{"formula": "La2Pd3Zn5", "sg": "Ibam", "xc": "r²SCAN", "volume per atom [Å^3/atom]": 19.3}
{"formula": "half-Heusler HfCoSb", "xc": "r²SCAN", "volume per atom [Å^3/atom]": 18.3}
{"formula": "C₁₉H₁₄N₄OS", "sg": "P1̄, triclinic", "xc": "r²SCAN+rVV10", "volume per atom [Å^3/atom]": 9.8}
{"formula": "Ni-Rh-Ga compound Ni₄Rh₄Ga", "sg": "I4/mmm, tetragonal", "xc": "r²SCAN", "volume per atom [Å^3/atom]": 12.4}
{"formula": "BaRuPF", "sg": "P4/nmm", "xc": "r²SCAN", "volume per atom [Å^3/atom]": 19.5}
{"formula": "ordered Zr₀.₇₅Ti₀.₂₅Sb", "sg": "R3, rhombohedral", "xc": "r²SCAN", "volume per atom [Å^3/atom]": 22.1}
{"formula": "palladium silver selenide (Pd₈AgSe₂)", "sg": "Cm, monoclinic", "xc": "r²SCAN", "volume per atom [Å^3/atom]": 16.1}
{"formula": "calcium copper gallium germanide (Ca₂Cu₄Ga₃Ge)", "sg": "P4̄m2, tetragonal", "xc": "r²SCAN", "volume per atom [Å^3/atom]": 17.4}
{"formula": "barium palladium oxide (Ba₈PdO₂)", "sg": "C2/m, monoclinic", "xc": "r²SCAN+rVV10", "volume per atom [Å^3/atom]": 49.4}
{"formula": "LiMo₃O₄(PO₄)₃", "sg": "P1̄, triclinic", "measured": "volume = 12.80 Å³/atom (diffraction)", "xc": "r²SCAN+U", "volume per atom [Å^3/atom]": 12.8}
{"formula": "Mg-In-Ga compound Mg₅InGa₂", "sg": "Imm2, orthorhombic", "xc": "r²SCAN", "volume per atom [Å^3/atom]": 20.5}
{"formula": "radium cerium oxide (Ra₂Ce₂O₅)", "sg": "Pbam, orthorhombic", "xc": "r²SCAN+U", "volume per atom [Å^3/atom]": 20.5}
{"formula": "Sc6Ru7Ga16", "sg": "Fm-3m", "xc": "r²SCAN", "volume per atom [Å^3/atom]": 16.1}
{"formula": "Ti-Nb-Fe compound Ti₃NbFe₈", "sg": "R3m, rhombohedral", "xc": "r²SCAN", "volume per atom [Å^3/atom]": 13.3}
{"formula": "potassium lithium fluoride (K₃Li₂F₇)", "sg": "P2/m, monoclinic", "xc": "r²SCAN", "volume per atom [Å^3/atom]": 13.7}
{"formula": "CaHf8S16", "sg": "P-3m1", "xc": "r²SCAN+rVV10", "volume per atom [Å^3/atom]": 22.8}